{"formula": "Y2Ru2Zn", "sg": "Immm", "xc": "PBEsol+DMFT", "largest lasting magnetic moment of any d shell in the paramagnetic regime [μB]": 0.178, "largest instantaneous d-shell magnetic moment [μB]": 1.479, "ratio of the quasiparticle effective mass to the band mass": 1.201}
{"formula": "AsIn4N2P", "sg": "I-4, No. 82", "xc": "PET-OMat-S (machine-learned potential)", "V/N [Å3/atom]": 21.2}
{"formula": "Li2MgSe4Ti", "sg": "I-4, No. 82", "xc": "SevenNet-l3i5 (machine-learned potential)", "Voigt–Reuss–Hill shear modulus [GPa]": 10.32, "Young's modulus (Voigt–Reuss–Hill average) [GPa]": 27.64, "elastic stiffness coefficient c11 [GPa]": 38.90, "elastic stiffness coefficient c12 [GPa]": 21.81, "elastic stiffness coefficient c13 [GPa]": 24.50, "elastic stiffness coefficient c33 [GPa]": 37.96}
{"formula": "Al2Te5", "sg": "I4/m", "xc": "r2SCAN meta-GGA", "crystal density [g/cc]": 4.941, "mean distance to the closest neighbouring atom [angstrom]": 2.705, "lattice constant a [angstrom]": 8.203, "unit cell dimension c [angstrom]": 6.912, "mean bond length at the Al site for 4-fold coordination [angstrom]": 2.648}
{"formula": "MnNbRu2", "sg": "Fm-3m, No. 225", "xc": "GGA-PBEsol", "net spin moment [Bohr magnetons per atom]": 1.01}
{"formula": "Cs2FI", "sg": "P4/mmm, No. 123", "xc": "DFT-LDA", "remark": "doubtful: the cell and its end members may not have kept one structure", "excess enthalpy over a mechanical mixture of Fm-3m CsF and Fm-3m CsI [meV per atom]": 282.5}
{"formula": "Ag5Sn", "sg": "C2", "xc": "HSE06 hybrid DFT", "E_form [eV atom⁻¹]": -0.01}
{"formula": "LiPbRhTi", "sg": "F-43m, No. 216", "xc": "r2SCAN meta-GGA", "remark": "doubtful", "electron effective mass m* [mₑ]": 4.31}
{"formula": "BaO6SrTeZn", "sg": "Cm, No. 8", "xc": "HISS", "remark": "doubtful: it includes the strain energy of another functional's geometry", "excess enthalpy over a mechanical mixture of C2/m Sr2ZnTeO6 and C2/m Ba2ZnTeO6 [meV per atom]": 12.20}
{"formula": "YAgSi", "sg": "P63mc", "xc": "GGA-PBEsol", "crystal density [g/cc]": 6.295, "mean distance to the closest neighbouring atom [angstrom]": 2.695, "lattice constant a [angstrom]": 4.368, "unit cell dimension c [angstrom]": 7.178, "mean distance d_avg of the 10 nearest atoms from the Si site [angstrom]": 2.943}
{"formula": "Ca2F6Sr", "sg": "P-31m, No. 162", "case": "+1.6% biaxial strain in the (0001) plane, other dimensions held", "xc": "GGA-PBEsol", "calculated Eg (direct) [eV]": 6.555}
{"formula": "In4Sn", "sg": "C2/m, No. 12", "xc": "AM05", "DOS near EF (about ±0.2 eV) [states/eV per atom]": 0.433}
{"formula": "Al3NP2", "sg": "I-4m2, No. 119", "xc": "GGA-PBEsol", "directionally averaged hole effective mass (harmonic mean) [mₑ]": 0.370, "Voigt–Reuss–Hill shear modulus [GPa]": 53.94, "Young's modulus (Voigt–Reuss–Hill average) [GPa]": 138.9, "elastic stiffness coefficient c11 [GPa]": 202.4, "elastic stiffness coefficient c12 [GPa]": 57.82}
{"formula": "I2Mg2Se", "sg": "P-3m1, No. 164", "xc": "r²SCAN+D3(BJ)", "V/N [Å3/atom]": 28.0}
{"formula": "La3Na3S3SeTe2", "sg": "Cm, No. 8", "xc": "BEEF-vdW", "V/N [Å3/atom]": 29.4}
{"formula": "Ba2Ge3Mg4SiSr2", "sg": "I4mm, No. 107", "xc": "optB88-vdW", "remark": "doubtful: it includes the strain energy of another functional's geometry", "E_form [eV atom⁻¹]": -0.56}
{"formula": "Cu2STe", "sg": "P-4m2, No. 115", "case": "+1.6% biaxial strain in the (100) plane", "xc": "DFT-LDA", "V/N [Å3/atom]": 20.0}
{"formula": "tetradymite-type Sb2SeTe2", "sg": "R-3m, No. 166", "case": "+2.25% shear strain between [1-100] and [0001]", "xc": "r²SCAN+D3(BJ)", "calculated Eg (direct) [eV]": 0.185, "measured": "unstrained Sb2SeTe2 (R-3m): band gap = 0.34 eV (296 K, optical transmission)"}
{"formula": "Ga2Pd4ScZr", "sg": "P-6m2, No. 187", "xc": "HSE06 hybrid DFT", "remark": "doubtful: it includes the strain energy of another functional's geometry", "E_form [eV atom⁻¹]": -0.96}
{"formula": "V2Co3", "sg": "I4/mmm", "xc": "GGA-PBEsol", "remark": "without LO-TO splitting", "ω_max(Γ) [cm-1]": 304}
{"formula": "PbMgS2", "sg": "C2/m", "xc": "r²SCAN+rVV10", "mean distance d_avg of the 3 nearest atoms from the Mg site [angstrom]": 2.653}
{"formula": "HfTe", "sg": "P-6m2, No. 187", "xc": "optB88-vdW", "calculated energy gap [eV]": 0.00}
{"formula": "HfZnAl2", "sg": "P4/mmm", "xc": "optB88-vdW", "calculated energy gap [eV]": 0.00}
{"formula": "AgAuBaCa", "sg": "Amm2, No. 38", "xc": "r2SCAN meta-GGA", "dimensionless electron–phonon coupling λel-ph": 0.337, "electronic mean free path ℓ at 300 K [nm]": 7.504}
{"formula": "CsCdP", "sg": "P-6m2", "xc": "M11", "calculated Eg (direct) [eV]": 4.801}
{"formula": "AlCTa2 MAX phase", "sg": "P6_3/mmc, No. 194", "xc": "HSE06 hybrid DFT", "remark": "without LO-TO splitting", "ω_max(Γ) [cm-1]": 695}
{"formula": "AlB4P5", "sg": "R3m, No. 160", "xc": "r2SCAN meta-GGA", "E_form [eV atom⁻¹]": -0.35}
{"formula": "PtPdSi", "sg": "P4/nmm", "xc": "r2SCAN meta-GGA", "E_form [eV atom⁻¹]": -0.60}
{"formula": "Mg2LaAg2", "sg": "I4/mmm", "xc": "PET-OMat-S (machine-learned potential)", "V/N [Å3/atom]": 24.3}
{"formula": "A15 AuV3", "case": "+2.4% biaxial strain in the (001) plane", "xc": "GGA-PBEsol", "V/N [Å3/atom]": 14.4, "measured": "unstrained AuV3 (Pm-3m): volume = 15.57 Å³/atom (diffraction)"}
{"formula": "Ba2HfRh2Sb4Ti", "sg": "C222, No. 21", "xc": "GGA-PBEsol", "remark": "without LO-TO splitting", "ω_max(Γ) [cm-1]": 278}
{"formula": "As3Ca4Cs", "sg": "P4/mmm, No. 123", "xc": "GGA-PBEsol", "elastic stiffness coefficient c44 [GPa]": -0.58}